Within SevenNet-0 (machine-learned potential), cubic CdSe (F-43m, cubic) (+1.5% (111) biaxial strain) is found to have a total energy per atom referenced to zero strain of 2.877 meV atom⁻¹ and an average in-plane stress (tensile positive) of 1.011 GPa. Within DFT-PBEsol, MgAgSe2O6 (C2/m, monoclinic) (uniaxially strained by -1.2% along [100]) is found to have a softest optical mode frequency at q = 0 (negative if unstable) of 98.70 1/cm. tetragonal Mn3Ga (uniaxially strained by -2% along [001]) was studied in DFT-PBEsol, where its near-Fermi-level density of states (DOS, window half-width ≈ 0.2 eV) equals 0.886 states/eV per atom, its Fermi velocity averaged over the Fermi surface equals 2.738 10⁵ m/s, its spin polarisation in the vicinity of the Fermi level equals -47.75 %, its maximum local spin moment equals 2.550 Bohr magnetons, its total energy per atom referenced to zero strain equals 1.609 meV atom⁻¹ and its uniaxial stress σ (positive in tension) equals -1.858 GPa. Experimentally, unstrained Mn3Ga (I4/mmm) has an ordered moment of 2 μB (powder, for Mn, neutron diffraction). Within PBEsol+D3(BJ), GaN (P42/mnm) (remark: doubtful: it includes the strain energy of another functional's geometry) is found to have an E − E_WZ of 66.75 meV atom⁻¹. Within HSE06+D3, 1T-PtS2 (P-3m1) (+0.75% shear strain between [1-100] and [0001]) is found to have an average nearest-neighbor distance of 2.370 Å, a d_min(S–first shell) of 2.370 Å and a largest S–ligand distance in the first coordination shell of 2.371 Å. Within HISS, body-centered tetragonal In is found to have a near-Fermi-level density of states (DOS, window half-width ≈ 0.2 eV) of 0.361 states/eV per atom and a Fermi velocity averaged over the Fermi surface of 18.15 10⁵ m/s. Within DFT-r2SCAN, rock-salt HfN (Fm-3m, cubic) is found to have a near-Fermi-level density of states (DOS, window half-width ≈ 0.2 eV) of 0.296 states/eV per atom, a Fermi velocity averaged over the Fermi surface of 11.14 10⁵ m/s, a directionally averaged bare plasma frequency of 9.337 eV and an orientation-averaged ρλ product of 6.544 10⁻¹⁶ Ω m². Experimentally, HfN (Fm-3m) has a plasma energy of 7.3 eV (film, 295 K, Drude-Lorentz fit to published optical spectra). Zr2VFe3 (R-3m, rhombohedral) (at 4 GPa) was studied in DFT-r2SCAN (remark: doubtful), where its lattice parameter along the a axis equals 5.045 Å, its length of lattice vector c equals 12.16 Å, its crystallographic density D_x equals 7.452 g/cm^3, its average nearest-neighbor distance equals 2.639 Å, its d_min(Fe–first shell) equals 2.495 Å and its largest Fe–ligand distance in the first coordination shell equals 2.943 Å. Within DFT-r2SCAN, V2B3 (Cmcm, orthorhombic) is found to have a computed VBM–CBM gap of 0.00 eV. YNbO4 (Cmc21, orthorhombic) was studied in MACE-MPA-0 (machine-learned potential), where its bulk modulus B_0 equals 101 GPa. Within DFT-PBEsol, TaMoAu2 (Cmmm) (remark: without LO-TO splitting) is found to have a highest optical phonon frequency at Γ of 193 1/cm. Within DFT-PBEsol, Au5Cu (P-62m, hexagonal) is found to have a near-Fermi-level density of states (DOS, window half-width ≈ 0.2 eV) of 0.302 states/eV per atom, a directionally averaged bare plasma frequency of 8.224 eV, an unscreened plasma energy in the basal plane of 8.206 eV, an intraband plasma energy for polarisation parallel to the c axis of 8.260 eV, an orientation-averaged ρλ product of 8.551 10⁻¹⁶ Ω m² and a bulk resistivity × MFP, basal plane of 8.463 10⁻¹⁶ Ω m². Fr2AgBiBr3Cl3 (Fmm2, orthorhombic) was studied in r²SCAN+D3(BJ)-ATM, where its cell volume per atom equals 33.9 Å³ per atom. Within DFT-r2SCAN, CuAu2AgIn (P3m1) is found to have a crystallographic density D_x of 12.07 g/cm^3, an average nearest-neighbor distance of 2.657 Å, a lattice parameter along the a axis of 4.431 Å, a length of lattice vector c of 5.504 Å and a mean distance between the copper site and the 11 closest atoms of 2.795 Å. Within BEEF-vdW, BeInAlSe4 (I-4, tetragonal) is found to have a harmonic mean of the directional hole effective masses of 0.413 m0, a G_VRH of 24.57 GPa, a Hill-averaged Young's modulus of 61.28 GPa, a C11 of 60.66 GPa and a C12 of 26.97 GPa. Within DFT-PBEsol, Zr3MnO (Pm-3m) (-3% uniaxial strain along [110]) is found to have a softest optical mode frequency at q = 0 (negative if unstable) of 124.5 1/cm. Within DFT-r2SCAN, MgZnIn4O8 (F-43m, cubic) (uniaxially strained by -1.5% along [111]) is found to have a cell volume per atom of 12.7 Å³ per atom. CsInZrF6 (C2, monoclinic) was studied in BEEF-vdW, where its cell volume per atom equals 24.8 Å³ per atom. Within DFT-PBEsol, L12 TiPd3 (uniaxially strained by -3% along [111]) is found to have a computed VBM–CBM gap of 0.00 eV. IrAgCu2Al4 (P3m1) was studied in AM05, where its near-Fermi-level density of states (DOS, window half-width ≈ 0.2 eV) equals 0.236 states/eV per atom. VGeS4 (I41md, tetragonal) was studied in HSE12s, where its near-Fermi-level density of states (DOS, window half-width ≈ 0.4 eV) equals 0.372 states/eV per atom. Y2Au2Ga (Cmmm, orthorhombic) was studied in optPBE-vdW, where its softest optical mode frequency at q = 0 (negative if unstable) equals 51.70 1/cm. Within PET-OMat-S (machine-learned potential), Zr3AgAl3Si2 (P-62m, hexagonal) is found to have a softest optical mode frequency at q = 0 (negative if unstable) of 87.51 1/cm. Ag4Au2TaNbS8 (P-4m2) was studied in DFT-PBEsol, where its electron band mass equals 0.38 m0.